Simulation summary

| Crystal | Symmetry | System | Theory | Remark | Result | experiment |
|---|---|---|---|---|---|---|
| WPI | P6̄m2 | - | PBEsol | doubtful: it includes the strain energy of another functional's geometry | formation energy 0.12 eV/atom | - |
| Ba₂TiMnO₆ | P4/mmm | - | PBEsol | not the ground state; doubtful | density of states within about 0.2 eV of the Fermi level 0.233 states/eV per atom; spin polarisation near the Fermi level 91.81 % | - |
| CuZn₃Sn₂ | Pmm2 | (100) in-plane biaxial strain of +1% | LDA | doubtful | energy relative to the unstrained cell 1.951 meV/atom | - |
| V2SeTe3 | P3m1 | on the lattice of Mo2SeTe3 | PBE+D3(BJ) | - | density of states within about 0.2 eV of the Fermi level 0.494 states/eV per atom; spin polarisation near the Fermi level -27.83 %; largest spin moment on one atom 0.842 μB | - |
| Y2ScInN4 | P4mm | - | PBEsol | - | electron effective mass 0.21 m_e | - |
| Si3Ge3P8 | Pm | - | MACE-MPA-0 (machine-learned potential) | - | volume 21.6 Å³/atom | - |
| GaAl₃N₄ | P3m1 | - | PBE | - | lowest optical phonon at the zone centre (negative if imaginary) 131.2 cm⁻¹; mean electronic relative permittivity 4.840 | - |
| AlN | - | two-dimensional crystal, strained +0.8% along both in-plane axes | rev-vdW-DF2 | - | electron affinity 2.78 eV | - |
| NbMoTiVSi4 | Pmm2 | -1.2% biaxial strain in the (010) plane | PBEsol | - | lattice constant a 3.048 Å; lattice constant b 7.938 Å; lattice constant c 4.697 Å; density 5.845 g/cm³; mean distance to the nearest neighbour 2.559 Å; shortest distance from Si to its first shell of neighbours 2.513 Å | - |
| MgZnO₂ | Pm | (001) in-plane biaxial strain of -0.75% | LDA | - | computed smallest direct gap 1.821 eV | MgZnO2 (alloy, P63mc): band gap 4.5 eV (film) |
| SrCaAsI | Pmm2 | (001) in-plane biaxial strain of +0.5% | PET-OMat-S+D3(BJ) (machine-learned potential) | - | energy relative to the unstrained cell 0.106 meV/atom; mean in-plane stress, positive in tension 0.079 GPa | - |
| Sc₂BC₂ | I4/mmm | - | PBE | - | formation energy -0.62 eV/atom | - |
| MoFe₂B₄ | Immm | under uniaxial strain of -0.75% in the [001] direction | PBEsol | - | volume 8.1 Å³/atom | unstrained MoFe2B4 (Immm): volume 8.47 Å³/atom (diffraction) |
| CoNiGe₂ | Pmn2₁ | at the lattice parameters of CoNiSi₂ | PBE | - | density of states within about 0.2 eV of the Fermi level 0.358 states/eV per atom | - |
| MgLa2O4 | I4/mmm | +0.8% biaxial strain in the (001) plane | LDA (VWN) | - | computed smallest direct gap 2.526 eV | - |
| TaC | P6̄m2 | at the lattice parameters of TaN | PBE | - | density of states within about 0.2 eV of the Fermi level 0.752 states/eV per atom; mean Fermi velocity 4.016 10⁵ m/s | - |
| CaIrO3-type NaMgF₃ | - | relaxed from Cmc2_1 | r2SCAN | - | shear modulus (Hill average) 38.46 GPa; Young's modulus (Hill average) 97.87 GPa; energy relative to the Pnma structure 28.15 meV/atom; Poisson's ratio (Hill average) 0.272; longitudinal speed of sound in a polycrystal 6.221 km/s | NaMgF3 (perovskite, Pnma): shear modulus 46.7 GPa (298 K, Voigt-Reuss-Hill average) |
| NiAs-type SnCu | P6₃/mmc | - | PBE | - | volume 19.4 Å³/atom | volume 19.33 Å³/atom (diffraction) |
| CdPbP₂ | P4̄m2 | external pressure of 2 GPa | AM05 | - | computed band gap 0.00 eV | - |
| VCo₂Ge | Fm3̄m | - | PW91 | - | computed band gap 0.00 eV | - |
| MoS₂ | - | two-dimensional crystal, strained -2.4% along both in-plane axes | PET-OMat-S (machine-learned potential) | - | energy relative to the unstrained cell 16.25 meV/atom; mean in-plane stress, positive in tension -3.869 N/m | - |
| 2H delafossite CuAlO₂ | - | (0001) in-plane biaxial strain of -1% | rigid-ion Morse (force field) | - | energy relative to the unstrained cell 2.461 meV/atom; mean in-plane stress, positive in tension -4.085 GPa | - |
| CdZnS₂ | P3m1 | (112̄0) in-plane biaxial strain of +4.5% | LDA | - | volume 22.6 Å³/atom | - |
| Cs₂SnI₆ | Fm3̄m | under uniaxial strain of -0.75% in the [111] direction | PBE | - | computed band gap 0.25 eV | - |
| Cs₄AlVP₄ | I222 | - | SevenNet-0 (machine-learned potential) | - | shear modulus (Hill average) 9.60 GPa; Young's modulus (Hill average) 24.86 GPa | - |
| Sc₂Hf₃C₄O | R3m | - | PBEsol | - | density of states within about 0.2 eV of the Fermi level 0.184 states/eV per atom | - |
| MgZnSnO₄ | Imma | (001) in-plane biaxial strain of +1.6% | PBEsol | - | computed band gap 0.86 eV | - |
| InGaSeTe | Fmmm | +1.2% uniaxial strain along [100] | PBE | doubtful | lattice constant b 11.71 Å | - |
| Ga4TeSe2S | P3m1 | - | LDA | - | computed smallest direct gap 0.174 eV | - |
| Hf5Zr2N7 | C2/m | +2% biaxial strain in the (010) plane | PET-OMAD-S (machine-learned potential) | - | volume 11.8 Å³/atom | - |
| RuNi | R-3m | - | WC | - | density of states within about 0.2 eV of the Fermi level 1.401 states/eV per atom | - |
| Au₄Ag | R3̄m | - | r2SCAN | - | density of states within about 0.2 eV of the Fermi level 0.267 states/eV per atom | - |